{"formula": "Ti3Au2Ga", "sg": "P4/mmm, tetragonal", "case": "lattice fixed to that of Ti3Pt2Ga", "xc": "r2SCAN meta-GGA", "room-temperature resistivity [micro-ohm cm]": 21.9}
{"formula": "CaY3Pt4Cd2", "sg": "C2, monoclinic", "xc": "r2SCAN+SOC", "electronic DOS in a window of about ±0.2 eV centered on the Fermi energy [states/eV per atom]": 0.522}
{"formula": "Sr2IrNi2", "sg": "Immm", "xc": "DFT-LDA", "electronic DOS in a window of about ±0.2 eV centered on the Fermi energy [states/eV per atom]": 0.689}
{"formula": "Y3Ir2CuAl3", "sg": "P-62m, hexagonal", "xc": "MACE-MPA-0 (machine-learned potential)", "enthalpy of formation [eV per atom]": -0.74}
{"formula": "ordered BaSe0.75Te0.25", "sg": "I4/mmm, tetragonal", "xc": "r2SCAN meta-GGA", "lattice parameter a [Å]": 6.767, "c-axis lattice parameter [Å]": 13.49, "density ρ [g/cm³]": 4.911, "average nearest-neighbour interatomic distance [Å]": 3.332}
{"formula": "CuMg3Zn2", "sg": "Amm2, orthorhombic", "xc": "PET-OMat-S (machine-learned potential)", "enthalpy of formation [eV per atom]": -0.07}
{"formula": "HfZrRu2Sb2", "sg": "P-4m2, tetragonal", "case": "ε_[110] = +2.4%, uniaxial", "xc": "r2SCAN meta-GGA", "remark": "without LO-TO splitting", "highest optical phonon frequency at Γ [cm-1]": 204}
{"formula": "Sr2ThAg2S5", "sg": "C2/m, monoclinic", "xc": "SG4", "compression modulus [GPa]": 53}
{"formula": "Rb3AuC4N4", "sg": "R3c, rhombohedral", "xc": "DFT (PBEsol)", "V/N [Å^3/atom]": 22.1}
{"formula": "Mg4AgPt3Sb4", "sg": "P-43m, cubic", "xc": "r2SCAN meta-GGA", "modulus of rigidity (Hill average) [GPa]": 38.28, "polycrystalline Young's modulus (Hill) [GPa]": 100.7, "Γ-point frequency of the computational cell's topmost phonon branch [cm-1]": 250.6, "Poisson's ratio (Hill)": 0.315, "vL (polycrystal) [km s⁻¹]": 4.127, "polycrystalline transverse sound velocity [km s⁻¹]": 2.143}
{"formula": "MoZnB4", "sg": "Immm, orthorhombic", "xc": "DFT (PBEsol)", "remark": "without LO-TO splitting", "highest optical phonon frequency at Γ [cm-1]": 914}
{"formula": "Zr4Mo4Al3Ga", "sg": "Amm2, orthorhombic", "case": "(001) biaxial strain, ε = +2.4%", "xc": "HSE06 hybrid DFT", "remark": "doubtful", "E(ε) − E(0) [meV/atom]": 19.69}
{"formula": "HfPtNiZn", "sg": "F-43m, cubic", "case": "(111) biaxial strain, ε = -1%", "xc": "PET-OMat-S (machine-learned potential)", "softest optical mode frequency at q = 0 (negative if unstable) [cm-1]": 92.81}
{"formula": "BaAg2S2", "sg": "I4_1/amd, tetragonal", "xc": "HSE06 hybrid DFT", "V/N [Å^3/atom]": 27.1, "observed": "BaAg2S2 (P-3m1): volume 23.97 Å³/atom (diffraction)"}
{"formula": "ZrOHI", "sg": "R-3m, rhombohedral", "xc": "HSE06+D3(BJ)", "calculated Eg (direct) [eV]": 3.178}
{"formula": "LiAgTe", "sg": "Cmme, orthorhombic", "xc": "B1WC", "calculated Eg (direct) [eV]": 3.205}
{"formula": "Fr2NaGaCl5F", "sg": "I4mm, tetragonal", "xc": "DFT (PBEsol)", "calculated Eg (direct) [eV]": 2.988}
{"formula": "PtAg", "sg": "Pm-3m, cubic", "xc": "r2SCAN+SOC", "electronic DOS in a window of about ±0.2 eV centered on the Fermi energy [states/eV per atom]": 0.956}
{"formula": "ZrTaB4", "sg": "Immm, orthorhombic", "xc": "r2SCAN meta-GGA", "density ρ [g/cm³]": 9.054, "average nearest-neighbour interatomic distance [Å]": 2.026, "lattice parameter a [Å]": 3.130, "b-axis lattice constant [Å]": 5.409, "c-axis lattice parameter [Å]": 6.834, "⟨dNN⟩ (Ta site, 12-fold coordination) [Å]": 2.484}
{"formula": "Sn2GeSi6C", "sg": "Cm, monoclinic", "xc": "r2SCAN meta-GGA", "electronic DOS in a window of about ±0.4 eV centered on the Fermi energy [states/eV per atom]": 0.072, "Γ-point frequency of the computational cell's topmost phonon branch [cm-1]": 571.4, "ΔE_mix vs. Cm Ge3Si6C and Cm Sn3Si6C [meV/atom]": 52.52}
{"formula": "Al3Ga2P3Se3", "sg": "Pmm2, orthorhombic", "xc": "HSE06 hybrid DFT", "mean Al–neighbor distance (4 nearest neighbors) [Å]": 2.390}
{"formula": "Sr2IrZn", "sg": "Amm2, orthorhombic", "xc": "DFT (PBEsol)", "electronic DOS in a window of about ±0.2 eV centered on the Fermi energy [states/eV per atom]": 0.482, "⟨vF⟩ [10⁵ m/s]": 4.231, "modulus of rigidity (Hill average) [GPa]": 21.29, "polycrystalline Young's modulus (Hill) [GPa]": 54.29, "direction-averaged Drude plasma frequency [eV]": 3.316, "orientationally averaged ρλ figure of merit [10⁻¹⁶ Ω m²]": 23.24}
{"formula": "2H-ScCuO2", "sg": "P63/mmc", "case": "+2% uniaxial strain along [0001], other dimensions held", "xc": "rigid-ion Morse (force field)", "E(ε) − E(0) [meV/atom]": 7.711, "uniaxial tensile stress (negative in compression) [GPa]": 9.373}
{"formula": "Nb4Co3Ir", "sg": "I4/mmm, tetragonal", "xc": "MGGAC", "electronic DOS in a window of about ±0.2 eV centered on the Fermi energy [states/eV per atom]": 0.975}
{"formula": "CdSbO2F", "sg": "P2_1/m, monoclinic", "xc": "HSE06+BSE", "index of refraction at 589 nm (excitons included)": 2.253}
{"formula": "Ag8Al", "sg": "I4/mmm, tetragonal", "case": "(110) biaxial strain, ε = +3%", "xc": "HISS", "electronic DOS in a window of about ±0.2 eV centered on the Fermi energy [states/eV per atom]": 0.230, "E(ε) − E(0) [meV/atom]": 6.563, "mean in-plane stress σ∥ (positive = tensile) [GPa]": 1.298}
{"formula": "double perovskite MgLa2GeO6", "case": "+3% [11-20] uniaxial strain, lateral dimensions fixed", "xc": "HSE12+SOC", "calculated Eg (direct) [eV]": 6.525, "E(ε) − E(0) [meV/atom]": 9.366, "uniaxial tensile stress (negative in compression) [GPa]": 8.380}
{"formula": "Li4CuSi", "sg": "P4/mmm", "xc": "HSE06 hybrid DFT", "V/N [Å^3/atom]": 19.2}
{"formula": "K4SeSO6", "sg": "P3m1", "xc": "r2SCAN+D3(BJ)", "calculated energy gap [eV]": 4.79}
{"formula": "Al2RuPd", "sg": "Fm-3m, cubic", "case": "lattice fixed to that of Hf2RuPd", "xc": "HSE06 hybrid DFT", "calculated energy gap [eV]": 0.00}
{"formula": "NiCu2Al3", "sg": "Cmmm, orthorhombic", "case": "lattice fixed to that of PtCu2Al3", "xc": "DFT (PBEsol)", "electronic DOS in a window of about ±0.2 eV centered on the Fermi energy [states/eV per atom]": 0.268, "orientationally averaged ρλ figure of merit [10⁻¹⁶ Ω m²]": 11.06}
{"formula": "BeZn2Te3", "sg": "Imm2, orthorhombic", "xc": "DD-r2SCANH", "calculated energy gap [eV]": 3.07}